[DFT (r2SCAN)] Ca₂MoRe₂O₁₂ (calcium molybdenum rhenium oxide) (C2/c, No. 15): formation energy = -2.35 eV/atom
[hybrid DFT (HSE06)] rhombohedral copper scandium oxide, temperature: 300, grain: 20: maximum directional lattice thermal conductivity κ_lat at T = 300 K (BTE with HSE06 force constants) = 47.09 W m-1 K-1, orientation-averaged phonon thermal conductivity at 300 K excluding phonon-isotope scattering (BTE with the HSE06 hybrid functional) = 33.10 W m-1 K-1, 4ph share of the total scattering rate of heat-carrying phonons at 300 K (HSE06 phonon BTE) = 10.0 %, cutoff MFP giving half of the total lattice thermal conductivity at 300 K by the BTE with the HSE06 hybrid functional = 121.4 nm, a-axis lattice thermal conductivity at 300 K (BTE, HSE06) = 24.91 W m-1 K-1, κL along b at 300 K (BTE, HSE06) = 24.91 W m-1 K-1
[DFT (r2SCAN)] HfNbN₂ (hafnium niobium nitride) (R3̄m, No. 166): G = 166 GPa, Young's modulus of elasticity = 420 GPa
[r²SCAN+rVV10] Rb3CuO2F2 (Cmcm): magnetization M = 0.00 μ_B/atom
[AMSET without the carriers' screening of phonons (r²SCAN's bands fitted to HSE06's, with spin-orbit coupling)] MgPo (magnesium polonide) (F4̄3m, No. 216): electron mobility at 900 K (AMSET) = 185 cm²/Vs, maximum n-type power factor at 900 K (AMSET) = 4.9 μW/(cm K²), AMSET thermopower at n = 10¹⁹ cm⁻³ and T = 900 K = -154 μV K⁻¹, peak n-type ZT at 900 K with an assumed lattice thermal conductivity = 0.35, electron mobility μe at 900 K along the second-highest-mobility axis (AMSET) = 185 cm²/Vs, electron POP scattering rate at 900 K (undoped crystal) = 83.0 per ps
[DFT (r2SCAN)] Ti₃Al₂Si₂O₁₃ (P31m, No. 157): ε∞ (r2SCAN) = 3.85
[vdW-DF3-opt2] PdRe2O8 (C2221): density = 5.97 g/cm³
[the Boltzmann equation for a metal (on r²SCAN's electron-phonon coupling, with PBEsol's spin-orbit correction)] Lu2TlC (R-3m), spin-orbit: if heavy: r2SCAN electron-phonon resistivity at 300 K, SOC-corrected where applicable = 31.99 μΩ cm, electron-phonon resistivity at 300 K along the direction of highest conductivity = 23.41 μΩ cm, electrical resistivity anisotropy ratio (max/min) = 5.12, electron mean free path λ at 300 K (r2SCAN, with any SOC correction) = 11.8 nm, r2SCAN Drude scattering time τ of electrons at 300 K, including any SOC correction = 17.6 fs, r2SCAN square-wire resistivity ρ (w = 8 nm, T = 300 K, any SOC correction included) = 40.9 μΩ cm
[DFT (r2SCAN)] SnBa₂SbO₆ (Fm3̄m, No. 225): G = 88 GPa, Young's modulus of elasticity = 219 GPa
[PBE0] CaCl₂ (calcium chloride) (Fm3̄m, No. 225): cell volume per atom = 25.2 A^3/atom [experiment: CaCl2 (Pnnm): volume = 28.09 Å³/atom (diffraction)]
[DFT (r2SCAN)] Tl₂AlHfAs₃O₁₂ (P2₁3, No. 198): cell volume per atom = 14.1 A^3/atom
[Boltzmann transport in two models of scattering (r²SCAN's bands fitted to HSE06's, with spin-orbit coupling)] Pb2GeTeSe2 (P3m1), temperature: 600, bands: hse06, doping: 19: two-signed Seebeck coefficient S (T = 600 K) = -22 μV K⁻¹
[DFT (r2SCAN)] Al2WN4 (R-3), temperature: 300: κL along c at 300 K (r2SCAN-BTE) = 48.58 W m-1 K-1, ratio of lattice thermal conductivity to coefficient of linear thermal expansion at 300 K (r2SCAN) = 33.79 MW/m
[DFT (r2SCAN)] Co₂AlB₂ (cobalt aluminum boride) (Cmmm, No. 65): max. atomic moment = 0.54 Bohr magnetons, saturation magnetisation μ_0M_s = 0.00 T, absolute DOS spin polarization at EF = 0.00 %, energetic preference for ferromagnetism over the lowest-lying alternative ordering = -7 meV per magnetic atom
[r²SCAN's bands fitted to HSE06's (with spin-orbit coupling)] CdTe₂ (cadmium telluride) (Pa3̄, No. 205), temperature: 600, bands: hse06, carriers: electrons, doping: 19: HSE06 band gap of the underlying bands, including spin–orbit coupling = 0.98 eV
[HSE06, on the structure from r²SCAN+U, of the electrons alone, at long wavelengths] MnTiO₃ (manganese titanate) (R3c, No. 161): optical birefringence = 0.151, index of refraction = 2.279 [experiment: MnTiO3 (pyrophanite): refractive index = 2.48 (at 589 nm, single listed index); MnTiO3 (pyrophanite, R-3): size of the birefringence = 0.27 (at 589 nm)]
[hybrid DFT (HSE06)] Bi12O17(CO3) (R3): formation energy = -1.15 eV/atom
[hybrid DFT (HSE06)] GdB₃O₆ (gadolinium metaborate) (P1̄, No. 2) (remark: the magnetic order is undecided): max. atomic moment = 6.87 Bohr magnetons, saturation magnetisation μ_0M_s = 0.00 T, energetic preference for ferromagnetism over the lowest-lying alternative ordering = -1 meV per magnetic atom
[r²SCANh] FeMo₃S₄ (iron molybdenum sulfide) (P1̄, No. 2): energy gap at the r²SCANh level = 1.00 eV, difference between the direct and fundamental band gaps (r2SCANh) = 0.08 eV
[r²SCAN+rVV10] Ta-Au compound TaAu₂ (P6/mmm, No. 191): decomposition energy ΔEd (compound minus competing phases) = 29 meV atom⁻¹, D(EF) = 0.27 per eV per atom
[DFT (r2SCAN)] AgPtAuO4 (P2/m): formation energy = -0.35 eV/atom
[r²SCAN+U] SrMn₂O₃ (strontium manganese oxide) (Immm, No. 71): calculated bandgap energy = 1.78 eV
[r²SCAN+rVV10] Ta₂Fe₂SnTe (tantalum iron tin telluride) (P4̄m2, No. 115): formation energy = -0.09 eV/atom
[TASK] BN (boron nitride) (P6̄m2, No. 187): calculated energy difference ΔEg between the smallest direct and fundamental band gaps in TASK = 0.21 eV